Computed values

RPBE predicts that AcAuN (space group C2/m, No. 12) (compare: mixture) has a volume in RPBE of 23.42 Å³ per atom and a formation energy in RPBE of -0.646 eV per atom. RPBE gives CrBO3 (space group Pnma) (compare: structure) a volume in RPBE of 9.40 Å³ per atom, a formation energy in RPBE of -1.982 eV per atom and a largest moment on an atom in RPBE of 2.41 μB. Experimentally, CrBO3 (R-3c) has a volume of 8.59 Å³/atom (diffraction). RPBE gives RbLuHfO4 (space group Pmc21) (compare: mixture) a volume in RPBE of 15.19 Å³ per atom and a formation energy in RPBE of -2.838 eV per atom. RPBE predicts that As₃CsF₁₀ (space group Cm, No. 8) (compare: mixture) has a volume in RPBE of 27.06 Å³ per atom and a formation energy in RPBE of -2.216 eV per atom. RPBE predicts that NiPdTe₂ (space group P3̄m1, No. 164) (compare: elements) has a volume in RPBE of 20.92 Å³ per atom and a formation energy in RPBE of -0.219 eV per atom. RPBE predicts that B₂O₆TiZn (space group R3̄, No. 148) (compare: mixture) has a volume in RPBE of 9.75 Å³ per atom and a formation energy in RPBE of -2.207 eV per atom. RPBE predicts that C₉CaNa (space group P3̄m1, No. 164) (compare: mixture) has a volume in RPBE of 12.97 Å³ per atom and a formation energy in RPBE of 0.034 eV per atom. RPBE predicts that manganese dioxide (MnO₂) (space group P2/m, No. 10) (compare: structure) has a volume in RPBE of 10.92 Å³ per atom, a formation energy in RPBE of -1.531 eV per atom and a largest moment on an atom in RPBE of 2.56 μB. Measurements on MnO2 (P42/mnm) find a volume of 9.24 Å³/atom (diffraction). Measurements on MnO2 (pyrolusite, P42/mnm) find a formation enthalpy of -520.03 kJ/mol (298 K). RPBE predicts that BNaO₄Ti (space group P6̄c2, No. 188) (compare: mixture) has a volume in RPBE of 12.41 Å³ per atom and a formation energy in RPBE of -2.442 eV per atom. RPBE predicts that Cu₃NaO₄ (space group Pm3̄n, No. 223) (compare: mixture) has a volume in RPBE of 10.69 Å³ per atom, a formation energy in RPBE of -0.616 eV per atom and a largest moment on an atom in RPBE of 0.00 μB. RPBE predicts that CaEr₆Ir₂Po₂ (space group Imm2, No. 44) (compare: mixture) (remark: 4f levels left out) has a volume in RPBE of 28.70 Å³ per atom and a formation energy in RPBE of -0.792 eV per atom. RPBE predicts that Ba₃F₉Li₂Na (space group P6₃/mmc, No. 194) (compare: mixture) has a volume in RPBE of 15.01 Å³ per atom and a formation energy in RPBE of -3.291 eV per atom. RPBE gives LiMgFeH7 (space group Pmn21) (compare: mixture) a volume in RPBE of 7.26 Å³ per atom and a formation energy in RPBE of -0.117 eV per atom. RPBE gives C₂PdRb₂ (space group P3̄m1, No. 164) (compare: mixture) a volume in RPBE of 29.06 Å³ per atom and a formation energy in RPBE of 0.013 eV per atom. In the lab, C2PdRb2 (P-3m1) shows a volume of 26.30 Å³/atom (diffraction). RPBE gives F₂IK₂Na (space group P4/mmm, No. 123) (compare: mixture) a volume in RPBE of 27.08 Å³ per atom and a formation energy in RPBE of -2.214 eV per atom. RPBE predicts that MgGaBO4 (space group I-4) (compare: elements) has a volume in RPBE of 11.19 Å³ per atom and a formation energy in RPBE of -2.170 eV per atom. RPBE gives C₃Li₅NaO₉ (space group P1, No. 1) (compare: mixture) a volume in RPBE of 10.97 Å³ per atom and a formation energy in RPBE of -1.757 eV per atom. RPBE predicts that ScF3 (space group Pm-3m) (compare: structure) has a volume in RPBE of 17.31 Å³ per atom and a formation energy in RPBE of -3.879 eV per atom. Measurements on ScF3 (Pm-3m) find a volume of 16.15 Å³/atom (300 K, diffraction) and a formation enthalpy of -1630 kJ/mol (298 K, thermochemical tables). RPBE predicts that C15 Ir₂Sc (space group Fd3̄m, No. 227) (compare: structure) has a volume in RPBE of 17.18 Å³ per atom and a formation energy in RPBE of -0.742 eV per atom. Experimentally, it has a volume of 16.53 Å³/atom (diffraction) and a formation enthalpy of -0.687 eV per atom (by direct synthesis calorimetry). RPBE gives CaCu5-type Ir₅Th (compare: mixture) a volume in RPBE of 18.15 Å³ per atom and a formation energy in RPBE of -0.433 eV per atom. Measurements on it find a volume of 17.61 Å³/atom (diffraction). RPBE predicts that BaRh₂Zn (space group R3̄m, No. 166) (compare: structure) has a volume in RPBE of 20.27 Å³ per atom and a formation energy in RPBE of -0.262 eV per atom. RPBE predicts that K2PtP2 (space group Cmcm) (compare: mixture) has a volume in RPBE of 29.03 Å³ per atom and a formation energy in RPBE of -0.547 eV per atom. RPBE predicts that P₂Sc (space group P2₁/c, No. 14) (compare: mixture) has a volume in RPBE of 17.50 Å³ per atom and a formation energy in RPBE of -0.897 eV per atom. RPBE predicts that Al₂MnNiO₆ (space group R3, No. 146) (compare: mixture) has a volume in RPBE of 9.38 Å³ per atom, a formation energy in RPBE of -1.955 eV per atom and a largest moment on an atom in RPBE of 2.39 μB.